With EAM (force field), we obtain for orthorhombic Fe-Co-Pd-Au compound FeCoPdAu (Pmmm, orthorhombic) a shear modulus (VRH average) of 52.08 GPa, an E<sub>Hill</sub> of 142.1 GPa, a Poisson's ratio (Voigt–Reuss–Hill average) of 0.364, a longitudinal wave velocity of the polycrystalline aggregate of 4.381 km/s, a transverse wave speed c<sub>T</sub> in a polycrystalline solid of 2.024 km/s and a Θ<sub>D</sub> (elastic) of 284.0 K.

Calculations on Sb2S3 (R-3m) with LDA yield a shear modulus (VRH average) of 34.41 GPa, an E<sub>Hill</sub> of 86.03 GPa, a C<sub>11</sub> of 117.9 GPa, a C<sub>12</sub> of 34.72 GPa, a C<sub>13</sub> of 37.84 GPa and a C<sub>33</sub> of 72.05 GPa.

With GFN1-xTB (tight binding), we obtain for wurtzite AlAs a shear modulus (VRH average) of 27.42 GPa, an E<sub>Hill</sub> of 72.42 GPa, a C<sub>11</sub> of 106.1 GPa, a C<sub>12</sub> of 54.30 GPa, a C<sub>13</sub> of 37.62 GPa and a C<sub>33</sub> of 134.2 GPa. Experiment gives AlAs (F-43m) a shear modulus of 42.4 GPa and a Young's modulus of 116 GPa.

With PET-OMat-S (machine-learned potential), we obtain for trigonal ordered Sn<sub>1.5</sub>Ge<sub>0.5</sub>C (P3m1, trigonal) a shear modulus (VRH average) of 34.19 GPa, an E<sub>Hill</sub> of 88.89 GPa, a C<sub>11</sub> of 113.8 GPa, a C<sub>12</sub> of 37.13 GPa, a C<sub>13</sub> of 60.36 GPa and a C<sub>33</sub> of 133.5 GPa.

Calculations on cubic ordered Ge<sub>0.5</sub>Sn<sub>0.5</sub>O<sub>2</sub> (F-43m, cubic) with PET-OMat-S (machine-learned potential) yield a shear modulus (VRH average) of 17.42 GPa, an E<sub>Hill</sub> of 49.10 GPa, a C<sub>11</sub> of 101.6 GPa, a C<sub>12</sub> of 84.63 GPa, a C<sub>44</sub> of 28.10 GPa and a Poisson's ratio (Voigt–Reuss–Hill average) of 0.409.

Calculations on paraelectric hexagonal GaO<sub>3</sub>Y with SevenNet-l3i5 (machine-learned potential) yield a shear modulus (VRH average) of 66.09 GPa, an E<sub>Hill</sub> of 174.6 GPa, a C<sub>11</sub> of 227.2 GPa, a C<sub>12</sub> of 110.8 GPa, a C<sub>13</sub> of 141.4 GPa and a C<sub>33</sub> of 226.0 GPa.

With PET-OMAD-S (machine-learned potential), we obtain for Ge9Si (I-4m2) a shear modulus (VRH average) of 41.21 GPa, an E<sub>Hill</sub> of 102.6 GPa, a C<sub>11</sub> of 128.1 GPa, a C<sub>12</sub> of 26.42 GPa, a C<sub>13</sub> of 46.89 GPa and a C<sub>33</sub> of 105.4 GPa.

With PET-MAD-S 1.6 (machine-learned potential), we obtain for trigonal Ge<sub>2</sub>Si<sub>3</sub>Sn (P3m1, trigonal) a shear modulus (VRH average) of 38.87 GPa, an E<sub>Hill</sub> of 98.24 GPa, a C<sub>11</sub> of 124.3 GPa, a C<sub>12</sub> of 43.11 GPa, a C<sub>13</sub> of 36.55 GPa and a C<sub>33</sub> of 142.6 GPa.

With rigid-ion Morse (force field), we obtain for quartz-type GeO<sub>2</sub> a shear modulus (VRH average) of 21.42 GPa, an E<sub>Hill</sub> of 37.32 GPa, a C<sub>11</sub> of 49.61 GPa, a C<sub>12</sub> of -11.03 GPa, a C<sub>13</sub> of -6.16 GPa and a C<sub>33</sub> of 36.95 GPa. Experiment gives it a C11 of 68.1 GPa (single crystal, Brillouin scattering), a C12 of 25.1 GPa (single crystal, Brillouin scattering), a C13 of 32 GPa (single crystal, Brillouin scattering) and a C33 of 118.8 GPa (single crystal, Brillouin scattering). Experiment gives GeO2 (amorphous, vitreous) a shear modulus of 18.9 GPa (77 K) and a Young's modulus of 43.3 GPa (298 K).

With r2SCAN+rVV10, we obtain for trigonal HSi (P-3m1, trigonal) a shear modulus (VRH average) of 20.81 GPa, an E<sub>Hill</sub> of 49.35 GPa, a C<sub>11</sub> of 124.6 GPa, a C<sub>12</sub> of 32.40 GPa and a C<sub>13</sub> of 6.58 GPa.

With PET-OMAD-S (machine-learned potential), we obtain for tetragonal ordered Sc<sub>0.5</sub>In<sub>0.5</sub>N (P4/mmm, tetragonal) a shear modulus (VRH average) of 116.4 GPa, an E<sub>Hill</sub> of 287.7 GPa, a C<sub>11</sub> of 368.8 GPa, a C<sub>12</sub> of 71.31 GPa, a C<sub>13</sub> of 116.2 GPa and a C<sub>33</sub> of 292.1 GPa.

Calculations on LuAgAs4O12 (P-1) with PET-MAD-S 1.6 (machine-learned potential) yield a shear modulus (VRH average) of 27.51 GPa, an E<sub>Hill</sub> of 68.00 GPa, a Poisson's ratio (Voigt–Reuss–Hill average) of 0.236, a longitudinal wave velocity of the polycrystalline aggregate of 3.936 km/s, a transverse wave speed c<sub>T</sub> in a polycrystalline solid of 2.313 km/s and a Θ<sub>D</sub> (elastic) of 317.5 K.

With PET-OMat-S (machine-learned potential), we obtain for tetragonal yttrium hafnium nitride (YHfN<sub>2</sub>) (P4/mmm, tetragonal) a shear modulus (VRH average) of 143.4 GPa, an E<sub>Hill</sub> of 348.2 GPa, a C<sub>11</sub> of 373.2 GPa, a C<sub>12</sub> of 139.2 GPa, a C<sub>13</sub> of 91.26 GPa and a C<sub>33</sub> of 437.4 GPa.

With PET-OMAD-S (machine-learned potential), we obtain for monoclinic ordered Ta<sub>0.5</sub>Nb<sub>0.5</sub>Sb (Cm, monoclinic) a shear modulus (VRH average) of 65.06 GPa, an E<sub>Hill</sub> of 169.0 GPa, a Poisson's ratio (Voigt–Reuss–Hill average) of 0.299, a longitudinal wave velocity of the polycrystalline aggregate of 4.678 km/s, a transverse wave speed c<sub>T</sub> in a polycrystalline solid of 2.506 km/s and a Θ<sub>D</sub> (elastic) of 303.3 K.

With MACE-MPA-0 (machine-learned potential), we obtain for monoclinic HfLu<sub>4</sub>O<sub>4</sub>Se<sub>4</sub> (C2/m, monoclinic) a shear modulus (VRH average) of 40.67 GPa and an E<sub>Hill</sub> of 104.0 GPa.

With PET-OMAD-S (machine-learned potential), we obtain for rhombohedral hafnium molybdenum nitride (Hf<sub>2</sub>Mo<sub>3</sub>N<sub>5</sub>) (R-3m, rhombohedral) a shear modulus (VRH average) of 54.40 GPa, an E<sub>Hill</sub> of 153.5 GPa, a C<sub>11</sub> of 374.8 GPa, a C<sub>12</sub> of 275.1 GPa, a C<sub>13</sub> of 222.2 GPa and a C<sub>33</sub> of 388.9 GPa.